Simulation summary

With GGA-PBEsol, we obtain for Hf2TiVO8 in Cm a ΔE$_{f}$ of -3.2 eV/atom.
Calculations on YGa$_{2}$Al$_{3}$N$_{6}$ in P3m1 ((11$\bar{2}$0) biaxial strain, ε = +1%) with GGA-PBE yield a unit cell dimension a of 3.272 Å, a cell length c of 16.09 Å, a density of 4.415 g/cc, an average nearest-neighbor distance of 1.959 Å, a shortest center-to-vertex distance in the Ga coordination polyhedron of 1.987 Å and a d$_{max}$ from Ga to its first coordination shell of 2.004 Å.
Calculations on ferroelectric LiNbO$_{3}$ with GGA-PBE yield an atomic volume of 11 Å3/atom. Experiment gives it a volume of 10.62 Å³/atom (diffraction).
With GGA-PBE, we obtain for CoGa$_{2}$ in P4/mmm (using the AgGa$_{2}$ cell parameters) (remark: without LO-TO splitting) a top zone-centre optical mode of 136 cm-1.
With MACE-MPA-0 (machine-learned potential), we obtain for MgCd2HgTe4 in Cm (+2.4% uniaxial strain along [001]) a strain energy E$_{s}$ of 2.369 meV atom⁻¹ and a uniaxial stress (+ tensile, − compressive) of 0.895 GPa.
With GGA-PBE, we obtain for NaFeNb$_{2}$O$_{6}$ in P4/mmm a unit cell dimension a of 3.972 Å, a cell length c of 7.939 Å, a density of 4.782 g/cc, an average nearest-neighbor distance of 2.145 Å, a shortest center-to-vertex distance in the Fe coordination polyhedron of 2.770 Å and a d$_{max}$ from Fe to its first coordination shell of 2.808 Å.
With GGA-PBEsol, we obtain for rock-salt NbN a Debye temperature (elastic) of 625.3 K, an elastic stiffness constant C$_{11}$ of 517.1 GPa, an elastic stiffness constant C$_{12}$ of 331.1 GPa, an elastic stiffness constant C$_{13}$ of 158.8 GPa, an elastic stiffness constant C$_{33}$ of 692.5 GPa and an elastic stiffness constant C$_{44}$ of 87.94 GPa. As measured, NbN (Fm-3m) has a Debye temperature of 363 K (calorimetric, heat capacity), a C11 of 608 GPa (295 K, neutron scattering), a C12 of 134 GPa (295 K, neutron scattering) and a C44 of 117 GPa (295 K, neutron scattering).
With PET-OMAD-S (machine-learned potential), we obtain for HfZr2TiO8 in P2 (at 1.5 GPa) an atomic volume of 13 Å3/atom.
With PET-OMAD-S (machine-learned potential), we obtain for HfNi$_{4}$Sn in F$\bar{4}$3m ((001) biaxial strain, ε = +1%) an atomic volume of 13 Å3/atom.
Calculations on TlAlSb$_{2}$ in P$\bar{4}$m2 with LDA yield an atomic volume of 32 Å3/atom.
Calculations on ordered Cd$_{0.5}$Zn$_{0.5}$O in P3m1 with r²SCAN (remark: doubtful: it includes the strain energy of another functional's geometry) yield an energy difference ΔE with respect to the P4/mmm phase of -72.16 meV atom⁻¹.
Calculations on CoTa$_{2}$O$_{6}$ in P4$_{2}$/mnm (uniaxially strained by +0.75% along [100]) with GGA-PBEsol yield a net magnetization of 0.3 μ_B/atom.